Calculated properties

Crystal  Symmetry  Case  Functional  Remark  Result  measured
CaCoOS  Pmmm  -  MACE-MPA-0 (machine-learned potential)  doubtful: it relaxed to a cell whose proportions differ from the given one's by over 8%; without LO-TO splitting  ω_max(Γ) 392 cm-1  -
GeSi2O6  C2  +3% uniaxial strain along [100], other dimensions held  DFT (PBE)  -  calculated band-gap energy 4.5 eV  -
In3Ga  Cmmm  at 3 GPa  PET-OMat-S (machine-learned potential)  -  lowest optical-branch frequency at the BZ center (negative for an imaginary mode) 31.76 cm-1  -
Y2Se3  R-3m  -  DFT-LDA  -  formation energy from the elements -1.9 eV per atom  -
InAlPSb  Pmm2  +1.5% biaxial strain in the (010) plane  SevenNet-l3i5+D3(BJ) (machine-learned potential)  -  volume per atom 28 Å3/atom  -
Hf3TiO8  I-42m  -  DFT (PBE)  -  volume per atom 11 Å3/atom  -
CdSiO3  R-3  at 2 GPa  MS2  -  calculated band-gap energy 2.6 eV  CdSiO3 (P21/c) at ambient pressure: band gap 5.1 eV (powder, 10 K, synchrotron UV-VUV luminescence excitation edge)
RuPBr  P-6m2  at 1 GPa  HSE03  -  net magnetization 0.6 μB per atom  -
cubic SrF2  Fm-3m  +1.5% biaxial strain in the (001) plane  DFT (PBE)  -  volume per atom 17 Å3/atom  unstrained SrF2 (Fm-3m): volume 15.54 Å³/atom (diffraction)
Ba2ZrTiO6  P4/mmm  -2% biaxial strain in the (001) plane  DFT (PBE)  doubtful  energy relative to the unstrained structure 12.52 meV atom⁻¹  -
2H-SiC  P6_3mc  started as wurtzite  PBE+D3  -  isotropic aggregate VS 7.658 km/s; Debye temperature from elastic wave velocities 1149 K  SiC (3C, F-43m): Debye temperature 1200 K (300 K); SiC (phase not stated): transverse speed of sound 7750 m/s (ceramic, ultrasonic pulse-echo)
Ga4Sb3Bi  Cc  -  vdW-DF2  -  formation energy from the elements -0.1 eV per atom  -
NiMo3  P2/m  -  MACE-MPA-0 (machine-learned potential)  -  VRH shear modulus G 70.87 GPa; E_Hill 193.9 GPa; Poisson's ratio (Hill) 0.368; polycrystalline longitudinal elastic wave velocity vl 5.859 km/s; isotropic aggregate VS 2.676 km/s; Debye temperature from elastic wave velocities 367.9 K  -
SrCaO2  R-3m  -2.4% uniaxial strain along [0001]  DFT (PBEsol)  -  hole effective mass (harmonic mean over directions) 0.827 m0  -
ErEu2Rh2Ge2  Pbcm  -  PBE+U  -  volume per atom 22 Å3/atom  -
Ir11Ni  P-6m2  at 4 GPa  DFT (PBE)  -  volumetric change -1.166 %  -
HfSi  Cmmm  on the lattice of TiSi  DFT (PBEsol)  without LO-TO splitting  ω_max(Γ) 410 cm-1  -
AgCu3Ni2Sn2  Pm  -  DFT (PBEsol)  -  smallest first-neighbour distance of nickel 2.601 Å; maximum first-shell bond length around nickel 2.924 Å  -
PdNi  R-3m  started as R-3m  SevenNet-l3i5 (machine-learned potential)  -  formation energy from the elements 0.1 eV per atom  -
SrCaGa2H2F8  I4/mmm  +1% biaxial strain in the (100) plane  DFT (PBEsol)  -  volume per atom 13 Å3/atom  -
YSc2In3N6  P3m1  +2% biaxial strain in the (0001) plane  PET-MAD-S 1.6 (machine-learned potential)  -  volume per atom 13 Å3/atom  -
SnCdSSe  P4/mmm  -  rVV10  -  DOS within ~0.4 eV of EF 0.178 states/eV per atom; maximum zone-centre vibrational frequency of the computational cell 226.1 cm-1  -
Pb2TiZrO6  Amm2  -  MACE-MPA-0 (machine-learned potential)  doubtful: it relaxed to a cell whose proportions differ from the given one's by over 8%  bulk elastic modulus 65 GPa  PbZr0.5Ti0.5O3 (alloy): bulk modulus 76 GPa (ceramic, sample possibly porous)
TaNbAsP  Imm2  -3.6% biaxial strain in the (010) plane  DFT (PBEsol)  -  DOS within ~0.2 eV of EF 0.153 states/eV per atom; average vF 3.814 10⁵ m/s; energy relative to the unstrained structure 39.15 meV atom⁻¹; direction-averaged in-plane stress σip (positive for tension) -10.80 GPa  -
Tl3BiCl6  Fm-3m  -  DFT (PBEsol)  -  hole effective mass (harmonic mean over directions) 0.154 m0  -
SbAsP2  P1  -  DFT-LDA  -  lowest optical-branch frequency at the BZ center (negative for an imaginary mode) 88.11 cm-1  -
ZrTi3O8  P2/m  +1.5% biaxial strain in the (100) plane  DFT (PBE)  -  hole effective mass (harmonic mean over directions) 2.305 m0; energy relative to the unstrained structure 4.575 meV atom⁻¹; direction-averaged in-plane stress σip (positive for tension) 4.523 GPa  -
Na2CrO2  Immm  -  optB88-vdW  -  DOS within ~0.2 eV of EF 0.576 states/eV per atom; spin polarization near the Fermi level 75.30 %; largest atomic spin magnetic moment 3.083 μ_B  -
Cs4NBr  P-43m  -  PET-OMat-S (machine-learned potential)  -  formation energy from the elements -0.2 eV per atom  -
Sr2HfMnO6  P4/mmm  -  DFT (r2SCAN)  not the ground state  net magnetization 0.3 μB per atom  -
SnPtS2Se2  -  sheet, +1.2% biaxial strain in its plane  rVV10  doubtful  EA 5.2 eV  -
InTe  -  2D form, -1% biaxial strain in its plane  HSE03  -  VBM depth below vacuum 5.8 eV  -